When Pt6HgIn5 (space group Imm2, #44) is calculated with r2SCAN+rVV10, the volume is 20 Å³/atom. We ran r2SCAN+rVV10 on K2GeO3 (space group Cmc2_1, #36) and found that its volume is 18 Å³/atom. We ran r2SCAN+rVV10 on Y2CBr2 (space group R-3m, #166) and found that its volume is 24 Å³/atom. When LaLuCCl2 (space group P3m1, #156) is calculated with r2SCAN+D4, the volume is 23 Å³/atom. We ran r2SCAN on CoIrBeSi (space group F-43m) and found that its volume is 11 Å³/atom. We ran r2SCAN+rVV10 on AcN (space group Fm-3m, #225) and found that its volume is 21 Å³/atom. When CuHgSeCl (space group Pbam, #55) is calculated with r2SCAN+D4, the volume is 23 Å³/atom. In experiments on it, the volume is 23.54 Å³/atom (diffraction). When NbSeCl (space group C2/m, #12) is calculated with r2SCAN+D4, the volume is 22 Å³/atom. When Li4MnZr2Br12 (space group Cmmm) is calculated with r2SCAN+rVV10, the volume is 25 Å³/atom. We ran PBEsol on LiCdInS2 (space group R3m, #160) and found that its volume is 21 Å³/atom. When VReSi4 (space group Cmmm, #65) is calculated with r2SCAN, the volume is 13 Å³/atom. We ran r2SCAN+rVV10 on CaCu2Si2 (space group I4/mmm, #139) and found that its volume is 16 Å³/atom. In experiments on CaCu2Si2 (I4/mmm), the volume is 16.32 Å³/atom (diffraction). We ran vdW-DF-cx on Tl3(OH)2Cl (space group Cm, #8) and found that its volume is 19 Å³/atom. When ThIn3 (space group I4/mmm) is calculated with r2SCAN, the volume is 27 Å³/atom. In experiments on ThIn3 (Pm-3m), the volume is 30.51 Å³/atom (diffraction). When Ca2H2O (space group P-3m1, #164) is calculated with HSE06+D3, the volume is 13 Å³/atom. When Li2CdSb (space group Fm-3m) is calculated with r2SCAN, the volume is 19 Å³/atom.